How well do first-principles methods describe H3PO4 (P21/c)?

### Volume
| source | value | notes |
|---|---|---|
| experiment | 9.80 Å³/atom | 293 K, diffraction |
| experiment | 8.77 Å³/atom | 295 K, diffraction |
| experiment | 10.06 Å³/atom | 295 K, diffraction |
| DFT-LDA | 9.12 Å³/atom | calculated |
| hybrid DFT (HSE06) | 10.88 Å³/atom | calculated |
| MS2 | 10.64 Å³/atom | calculated |
| r²SCAN+D3 | 9.56 Å³/atom | calculated |
| DFT (PBEsol) | 10.49 Å³/atom | calculated |
| DFT (PBE) | 11.47 Å³/atom | calculated |
| optB86b-vdW | 9.81 Å³/atom | calculated |
| PBE0 | 11.05 Å³/atom | calculated |
| DFT (r2SCAN) | 9.98 Å³/atom | calculated |
| PBE+D3 | 10.1 Å³/atom | calculated |
| HSE06+D3 | 9.85 Å³/atom | calculated |
| PET-OMat (a learned potential that was trained on PBE), at its own relaxed structure and not DFT's | 10.9 Å³/atom | calculated |
| r²SCANh | 9.99 Å³/atom | calculated |
| vdW-DF2 | 10.51 Å³/atom | calculated |

### Density
| source | value | notes |
|---|---|---|
| experiment | 1.99 g/cm³ | monoclinic, single crystal, 298 K, X-ray lattice constants |
| experiment | 2 g/cm³ | monoclinic, single crystal, 298 K, X-ray lattice constants |
| r²SCAN+rVV10 | 2.15 g/cm³ | calculated |

### Formation energy
| source | value | notes |
|---|---|---|
| experiment | -1279 kJ/mol, or -1.657 eV/atom | formation enthalpy, single crystal, 298.15 K, relative to white phosphorus |
| DFT-LDA | -1.838 eV/atom | calculated |
| B3LYP | -1.573 eV/atom | calculated |
| DFT (PBE) | -1.529 eV/atom | calculated |
| MACE-MPA-0 (a learned potential that was trained on PBE), at its own relaxed structure and not DFT's | -1.487 eV/atom | calculated |
| hybrid DFT (HSE06) | -1.6 eV/atom | calculated |
| SCAN | -1.638 eV/atom | calculated |
| HSEsol | -1.674 eV/atom | calculated |
| DFT (r2SCAN) | -1.61 eV/atom | calculated |
| rVV10 | -1.547 eV/atom | calculated |
| optB86b-vdW | -1.562 eV/atom | calculated |
| r²SCAN+D3 | -1.631 eV/atom | calculated |
| PBE0 | -1.599 eV/atom | calculated |
| PET-OMATPES (a learned potential that was trained on r²SCAN), at its own relaxed structure and not DFT's | -1.607 eV/atom | calculated |
| DFT (PBEsol) | -1.627 eV/atom | calculated |

### Cohesive energy
| source | value | notes |
|---|---|---|
| experiment | 3243.3 kJ/mol, or 4.2018 eV per atom | enthalpy of atomisation at 298.15 K |
| diffusion Monte Carlo, on the r²SCAN+rVV10 structure | 4.32 eV/atom | calculated |
| r²SCAN+rVV10 | 4.38 eV/atom | calculated |
| RPA, on the r²SCAN+rVV10 structure | 4.09 eV/atom | calculated |
| DFT (r2SCAN) | 4.31 eV/atom | calculated |